Computed values

r²SCAN run on ZnIn4P4S (R3m) finished: computed band gap Eg = 1.0 eV
HSE06 run on MgAlB4 (P6/mmm), 1 + 1 superlattice finished: computed band gap Eg = 0.0 eV; vs experiment: MgAlB4 (phase not stated): band gap 0 eV (a metal, no gap)
HSE06 run on Mg2ZnSTe2 (Imm2) finished: computed band gap Eg = 2.5 eV
r²SCAN+SOC run on Zr2AgAl (P4/mmm), +1.5% uniaxial strain along [110] finished: computed band gap Eg = 0.0 eV
LDA run on CaCd2ZnS4 (R3m) finished: computed band gap Eg = 1.2 eV
HSE06 run on Au3Ag (Fmmm) finished: computed band gap Eg = 0.0 eV
DD-r²SCANH run on ordered In0.2Al0.8N (I-4m2) finished: computed band gap Eg = 4.2 eV; vs experiment: In0.2Al0.8N (alloy, P63mc): band gap 4.24 eV (film, along c, 300 K, spectroscopic ellipsometry)
DD-PBE0 run on moissanite-6H (silicon carbide), +1.6% biaxial strain in the (0001) plane finished: computed band gap Eg = 2.8 eV; vs experiment: unstrained SiC (6H, P63mc): band gap 2.86 eV (300 K)